## orthorhombic LaInO3
PBEsol results
volume per atom: 14 Å³ per atom
experimental value: volume 13.97 Å³/atom (295 K, diffraction)

## L21 Ni2MnGa
r²SCAN results
volume per atom: 12 Å³ per atom

## B6 Ca1 (Pm-3m)
MS2 results
volume per atom: 10 Å³ per atom
experimental value: volume 10.21 Å³/atom (diffraction)

## FePS3 (C2/m)
BLYP results
remark: it relaxed far from the starting structure
volume per atom: 36 Å³ per atom
experimental value: volume 19.73 Å³/atom (diffraction)

## Bi1 Cl6 Cs2 Na1 (Fm-3m)
rVV10 results
volume per atom: 32 Å³ per atom
experimental value: volume 31.87 Å³/atom (298 K, diffraction)

## CdI2-type TiCl2
vdW-DF-cx results
volume per atom: 19 Å³ per atom

## half-Heusler HfNiSn
AM05 results
volume per atom: 18 Å³ per atom
experimental value: volume 18.77 Å³/atom (diffraction)

## Heusler Co2TiAl (Fm-3m)
rVV10 results
volume per atom: 13 Å³ per atom

## Ir1 S2 (Pnma)
BLYP results
volume per atom: 18 Å³ per atom
experimental value: volume 16.54 Å³/atom (diffraction)

## calcite-type CdCO3
r2SCAN+D4 results
volume per atom: 11 Å³ per atom
experimental value: volume 11.39 Å³/atom (diffraction)

## Na3AlF6 (P21/c)
HSE06+D3 results
volume per atom: 11 Å³ per atom
experimental value: volume 11.79 Å³/atom (295 K, diffraction)

## Cu1 Y1 (Pm-3m)
revPBE results
volume per atom: 22 Å³ per atom

## Pb3 Zr5 (P63/mcm)
BLYP results
volume per atom: 25 Å³ per atom
experimental value: volume 23.04 Å³/atom (diffraction)

## δ-YH2 (Fm-3m)
PET-OMat (a learned potential that was trained on PBE), at its own relaxed structure and not DFT's results
volume per atom: 12 Å³ per atom
experimental value: volume 11.71 Å³/atom (diffraction)

## clathrate-I Ba4Cu3Ge20
r2SCAN+D4 results
volume per atom: 22 Å³ per atom
experimental value: volume 22.53 Å³/atom (diffraction)

## pseudo-hollandite TlCr5Se8
vdW-DF-cx results
volume per atom: 20 Å³ per atom
experimental value: volume 20.76 Å³/atom (diffraction)